{"formula": "Ba2HgIn2O6", "sg": "R-3m", "xc": "MACE-MPA-0 (machine-learned potential)", "remark": "without LO-TO splitting", "highest phonon wavenumber at q = 0 (without LO–TO splitting) [cm⁻¹]": 608}
{"formula": "K3Bi", "sg": "Fm-3m", "case": "at 2 GPa", "xc": "r2SCAN", "remark": "doubtful", "orientationally averaged effective hole mass (harmonic average) [m_e]": 0.488}
{"formula": "TiGeC2", "sg": "P63mc", "xc": "PBEsol", "remark": "doubtful", "effective mass of electrons [m_e]": 0.45}
{"formula": "cubic SrTiO3", "sg": "Pm-3m", "case": "+3% biaxial strain in the (001) plane", "xc": "HSE06", "calculated E_g^dir [eV]": 3.489, "expt.": "unstrained SrTiO3 (cubic perovskite, Pm-3m): smallest direct gap = 3.75 eV"}
{"formula": "SnSi2", "sg": "Fm-3m", "xc": "PBEsol", "electronic density of states near the Fermi level (within about 0.2 eV) [states/eV per atom]": 0.587, "Fermi velocity averaged over the Fermi surface [10⁵ m/s]": 10.62, "relative energy vs. the P-3m1 polymorph [meV per atom]": 503.0}
{"formula": "w-BN", "case": "+3% biaxial strain in the (0001) plane", "xc": "PBE", "lowest optical phonon frequency at Γ (imaginary shown as negative) [cm⁻¹]": 469.5, "one-third of the trace of the high-frequency dielectric tensor": 4.609, "expt.": "unstrained BN (F-43m): electronic permittivity = 4.5"}
{"formula": "MgTiO3", "sg": "I4/mcm", "xc": "PBE", "remark": "without LO-TO splitting", "highest phonon wavenumber at q = 0 (without LO–TO splitting) [cm⁻¹]": 860, "expt.": "MgTiO3 (R-3): highest zone-centre phonon = 714 cm⁻¹ (powder, 293 K, Raman spectroscopy)"}
{"formula": "CoNi5O6", "sg": "P-3m1", "case": "+1.2% biaxial strain in the (0001) plane", "xc": "AM05", "net magnetization [μB per atom]": 0.08}
{"formula": "ZnN2H4Se", "sg": "P21", "xc": "PBEsol", "polycrystalline shear wave velocity [km/s]": 2.019, "elastic Debye temperature θ_D [K]": 300.5}
{"formula": "SiO2", "sg": "Fd-3m", "case": "+2.4% uniaxial strain along [111]", "xc": "PBEsol", "remark": "without LO-TO splitting", "highest phonon wavenumber at q = 0 (without LO–TO splitting) [cm⁻¹]": 1178, "expt.": "unstrained SiO2 (P42/mnm): highest zone-centre phonon = 966.2 cm⁻¹ (Raman)"}
{"formula": "LaPrZn6Si4", "sg": "P6/mmm", "case": "-1.2% biaxial strain in the (0001) plane", "xc": "PBEsol", "net magnetization [μB per atom]": 0.19}
{"formula": "ZrMoMnOs", "sg": "I-4m2", "xc": "PET-OMat-S (machine-learned potential)", "ΔH_f [eV atom⁻¹]": -0.07}
{"formula": "wurtzite GaSb", "sg": "P63mc", "case": "-3% biaxial strain in the (10-10) plane", "xc": "PBEsol", "lowest optical phonon frequency at Γ (imaginary shown as negative) [cm⁻¹]": 25.52}
{"formula": "Fe4Co3Pt", "sg": "P4/mmm", "xc": "EAM (force field)", "remark": "doubtful: it relaxed to a cell whose proportions differ from the given one's by over 8%", "atomic volume [A^3/atom]": 11.4}
{"formula": "SbAlP2", "sg": "Cm", "xc": "PBEsol", "ΔH_f [eV atom⁻¹]": -0.10}
{"formula": "ZnS", "sg": "P3m1", "case": "+2.4% biaxial strain in the (0001) plane", "xc": "PBE", "a-axis lattice constant [Å]": 3.943, "c lattice constant [Å]": 49.62, "mass density [g/cc]": 3.875, "average distance from each atom to its closest neighbor [Å]": 2.363, "shortest S–neighbor distance in the first coordination shell [Å]": 2.361, "longest S bond length in the first coordination shell [Å]": 2.395, "expt.": "unstrained ZnS (phase not stated): density = 4.087 g/cm³ (298 K)"}
{"formula": "In3GaSe3S", "sg": "P3m1", "case": "-1.5% biaxial strain in the (0001) plane", "xc": "PET-OMat-S+D3(BJ) (machine-learned potential)", "atomic volume [A^3/atom]": 26.9}
{"formula": "corundum-type V2O3", "sg": "R-3c", "case": "-1% uniaxial strain along [1-100]", "xc": "PET-OMat-S (machine-learned potential)", "atomic volume [A^3/atom]": 10.7, "expt.": "unstrained V2O3 (R-3c): volume = 9.88 Å³/atom (diffraction)"}
{"formula": "TiFePt3Ni3", "sg": "P-4m2", "xc": "PBE", "ΔH_f [eV atom⁻¹]": -0.46}
{"formula": "hexagonal Mg2Ni", "case": "at 10 GPa", "xc": "r2SCAN", "atomic volume [A^3/atom]": 14.9, "expt.": "Mg2Ni (P6222) at ambient pressure: volume = 17.25 Å³/atom (diffraction)"}
{"formula": "Zn6WTeN8", "sg": "Pm", "case": "-2.4% uniaxial strain along [001]", "xc": "SevenNet-l3i5 (machine-learned potential)", "atomic volume [A^3/atom]": 12.7}
{"formula": "Cs2SnBrI5", "sg": "I4mm", "xc": "PBEsol", "a-axis lattice constant [Å]": 8.123, "c lattice constant [Å]": 11.44, "mass density [g/cc]": 4.837, "average distance from each atom to its closest neighbor [Å]": 3.078}
{"formula": "CaF2", "sg": "P42/mnm", "xc": "PBE", "remark": "without LO-TO splitting", "highest phonon wavenumber at q = 0 (without LO–TO splitting) [cm⁻¹]": 413, "expt.": "CaF2 (fluorite, Fm-3m): highest zone-centre phonon = 320 cm⁻¹ (Raman spectroscopy)"}
{"formula": "SnPb3Se2Te2", "sg": "C2/m", "xc": "MACE-MPA-0 (machine-learned potential)", "lowest optical phonon frequency at Γ (imaginary shown as negative) [cm⁻¹]": -27.84}
{"formula": "InGaS2", "sg": "P63mc", "xc": "PBE+D3(BJ)", "ΔH_f [eV atom⁻¹]": -0.63}
{"formula": "wurtzite GaN", "xc": "r2SCAN", "one-third of the trace of the high-frequency dielectric tensor": 5.424, "directionally averaged long-wavelength refractive index": 2.329, "expt.": "electronic permittivity = 5.3, refractive index = 2.3 (wurtzite, 300 K)"}
{"formula": "WRu", "sg": "P-6m2", "xc": "vdW-DF-C09", "lowest optical phonon frequency at Γ (imaginary shown as negative) [cm⁻¹]": 119.3}
{"formula": "MgCdSc4O8", "sg": "F-43m", "xc": "HSE06", "calculated band gap E_g [eV]": 5.33}
{"formula": "ZrS2", "sg": "Pca21", "xc": "rev-vdW-DF2", "orientationally averaged effective hole mass (harmonic average) [m_e]": 0.379}
{"formula": "γ-TiCu", "xc": "MS2", "atomic volume [A^3/atom]": 14.0, "expt.": "volume = 14.22 Å³/atom (diffraction)"}
{"formula": "MoRu9", "sg": "P-6m2", "xc": "PBEsol", "atomic volume [A^3/atom]": 13.5}
{"formula": "YAlO3", "sg": "R32", "xc": "SCAN", "effective mass of electrons [m_e]": 0.55}